## Cu₂Sc₂Ba₃O₅S₂ [I4/mmm], -2.25% axial strain in the [001] direction
HSE results
calculated bandgap: 3.0 eV
measured: unstrained Cu2Sc2Ba3O5S2 (I4/mmm): band gap = 3.27 eV (powder, diffuse reflectance)

## C₇Si [R3m]
r²SCANh+SOC results
calculated bandgap: 2.1 eV

## AuCuBa₂O₄ [P4/mmm]
HSE results
calculated bandgap: 0.0 eV

## Zn₂Rh₃Sb [P3̄m1]
HSE12s+SOC results
calculated bandgap: 0.0 eV

## luzonite-type In3GaAs4 [P-43m]
HSE results
calculated bandgap: 0.5 eV
measured: In0.75Ga0.25As (alloy, F-43m): band gap = 0.57 eV (12 K, band-to-band photoluminescence peak)

## Zn₆S₅Te [Cm], -1% axial strain in the [010] direction
DD-RSH-CAM results
calculated bandgap: 2.2 eV

## Co₃VTe₄ [P4̄3m]
HSE results
calculated bandgap: 0.0 eV

## Mg₂Cd₃STe₄ [R3m]
GGA-PBEsol results
calculated bandgap: 0.4 eV